According to GGA-PBEsol, tetragonal Al2 Ga1 N4 Sc1 (#111) has an atomic volume of 12 Å³ per atom. At the GGA-PBE level, AlB2-type HfB2 (P6/mmm) (at 5 GPa) shows a ρλ along the c-axis of 22.53 10⁻¹⁶ Ω m². In the lab, NiSi3P4 (I-42m) shows a = 5.16, c = 10.35 Å. At the GGA-PBEsol level, NiSi3P4 (I-42m) shows a cell parameter a of 5.163 Å, a unit cell dimension c of 10.35 Å, a volumetric mass density of 3.211 g cm⁻³, a mean nearest-neighbor separation of 2.191 Å, a shortest bond length from Si to its first coordination sphere of 2.254 Å and a longest Si bond length in the first coordination shell of 2.279 Å. When TaFeSb (F-43m) is measured, the band gap is 0.53 eV (room-temperature FTIR reflectance). At the GW (G0W0 from PBEsol) level, half-Heusler TaFeSb shows a calculated Eg of 0.7 eV. At the PET-OMAD-S (machine-learned potential) level, monoclinic Mg1 O2 Zn1 (#8) shows a G_Hill of 41.01 GPa, an E_VRH of 111.2 GPa, a Γ-point frequency of the computational cell's topmost phonon branch of 537.6 cm^-1, an E_mix (ref. ZnO and MgO, both P63mc) of -5.961 meV atom⁻¹, a Hill-averaged Poisson ratio of 0.356 and an isotropic aggregate VP of 6.561 km s⁻¹. According to GGA-PBE, rhombohedral BaCO3 (barium carbonate) (#160) (ε = +4.5% along [0001], all other strain components zero) has a strain energy Es of 3.778 meV atom⁻¹ and an applied uniaxial stress (σ > 0 for tension) of 1.720 GPa. In the lab, GeTe (R3m) at ambient pressure shows a bulk modulus of 49.9 GPa. According to GGA-PBEsol, alpha-germanium(II) telluride (#160) (pressurized to 1 GPa) has a compression modulus of 50 GPa. According to GW (G0W0 from PBE), ScGaN2 (P3m1) has a calculated Eg of 3.1 eV. At the GGA-PBEsol level, trigonal Al1 N2 Sc1 (#156) (under biaxial strain of +0.8% in the (0001) plane) shows a G_Hill of 58.94 GPa, an E_VRH of 156.8 GPa, an elastic constant C11 of 267.2 GPa, an elastic constant C12 of 126.6 GPa and an elastic constant C13 of 132.8 GPa. In the lab, SnO2 (P42/mnm) shows a band gap of 3.6 eV (tetragonal). At the HSE06@PBE level, rutile tin(IV) oxide (#136) shows a calculated Eg^dir of 2.751 eV. As measured, ZrAg (P4/nmm) has a volume of 19.85 Å³/atom (diffraction). According to MEAM (force field), B11 ZrAg (#129) has an atomic volume of 20 Å³ per atom. According to GGA-PBEsol, Hf2ZrNbN4 (I-4m2) has a cell parameter a of 4.486 Å, a unit cell dimension c of 8.969 Å, a volumetric mass density of 10.99 g cm⁻³ and a mean nearest-neighbor separation of 2.224 Å. At the PET-OMAD-S (machine-learned potential) level, cubic Be2C (diberyllium carbide) (#225) shows a compression modulus of 195 GPa. At the PET-MAD-S 1.6 (machine-learned potential) level, CdI2-type palladium ditelluride (biaxially strained by +2.4% in the (0001) plane, cell otherwise fixed) shows a strain energy Es of 12.63 meV atom⁻¹ and an average in-plane stress (σxx + σyy)/2 (tensile > 0) of 3.167 GPa. In the lab, SrF2 (Fm-3m) shows a highest zone-centre phonon of 383 cm⁻¹ (fluorite, 300 K). At the GGA-PBE level, cubic strontium difluoride (#225) (remark: without LO-TO splitting) shows a highest Γ-point phonon frequency of 294 cm^-1. Experiment gives unstrained ZnO (zinc blende, F-43m) a band gap of 3.27 eV. According to GW (G0W0 from PBE), zincblende zinc monoxide (-3% uniaxial strain parallel to [111]) has a calculated Eg^dir of 1.781 eV. At the r²SCAN level, Hg2ZnTe3 (P3m1) shows a ΔHf of -0.3 eV/atom. Measurements on unstrained BeO (P63mc) find a band gap of 10.4 eV. According to HSE, beta-beryllium monoxide (applied [100]–[001] shear of +1.5%) has a calculated Eg of 9.1 eV. At the PET-OMat-S (machine-learned potential) level, rocksalt zirconium(III) nitride (remark: without LO-TO splitting) shows a highest Γ-point phonon frequency of 462 cm^-1. According to GGA-PBEsol, HfNbN2 (P-6m2) has an elastic constant C13 of 116.7 GPa, an elastic constant C33 of 747.2 GPa, an elastic constant C44 of 151.7 GPa, a free-carrier plasma energy averaged over all directions of 3.785 eV, a Drude plasma frequency for light polarized in the basal plane of 4.275 eV and a Drude ħω_p (c-axis component) of 2.533 eV. At the PET-OMAD-S (machine-learned potential) level, cubic N4 W3 Zr1 (#221) shows a compression modulus of 372 GPa. In experiments on ZnS (F-43m), the thermal conductivity is 26.6 W/(m K) (sphalerite, single crystal, 273 K). According to PET-OMat-S (machine-learned potential), zincblende zinc monosulfide has a mean κ_lat (T = 300 K) of 34.98 W/(m K) and a directionally averaged lattice thermal conductivity at 300 K without isotope scattering of 39.12 W/(m K). At the PET-OMAD-S (machine-learned potential) level, tetragonal H4 Na2 Pt1 (#139) (under biaxial strain of +1% in the (001) plane) shows a strain energy Es of 0.459 meV atom⁻¹ and an average in-plane stress (σxx + σyy)/2 (tensile > 0) of 0.570 GPa. At the DFT-LDA level, rhombohedral F2 Hg1 Na1 (#166) shows a near-Fermi-level density of states (DOS, window half-width ≈ 0.2 eV) of 0.254 states/eV per atom and an average band velocity magnitude at EF of 3.658 10⁵ m/s. Experiment gives Mg3Sb2 (P-3m1) a bulk modulus of 36.4 GPa (resonant ultrasound spectroscopy). According to GGA-PBE, Mg3Sb2 (P-3m1) has a compression modulus of 43 GPa. According to GGA-PBE, cubic Br1 K3 O1 (#221) (lattice parameters set to K3AuO values) has a directionally averaged hole effective mass (harmonic mean) of 1.293 mₑ. According to DFT-LDA, trigonal In1 N2 Sc1 (#156) (under biaxial strain of -2% in the (0001) plane) has an atomic volume of 14 Å³ per atom. When SrS (Fm-3m) is measured, the volume is 27.26 Å³/atom (diffraction). At the GGA-PBEsol level, NaCl-type strontium monosulfide shows an atomic volume of 27 Å³ per atom. Experimentally, unstrained AlAs (F-43m) has a volume of 22.67 Å³/atom (diffraction). At the PBE+D3 level, cubic aluminium arsenide (-1.6% uniaxial strain parallel to [001]) shows an atomic volume of 23 Å³ per atom. According to GGA-PBEsol, beta-strontium disilicide (#141) has an electrical resistivity at 300 K of 30 μΩ·cm. At the vdW-DF-C09 level, trigonal Ga1 Ge1 H1 Sr1 (#156) (under biaxial strain of +1% in the (0001) plane) shows an atomic volume of 19 Å³ per atom. At the AM05 level, tetragonal Al1 In1 P2 (#115) (lattice parameters set to GaAlP2 values) shows a directionally averaged hole effective mass (harmonic mean) of 0.280 mₑ.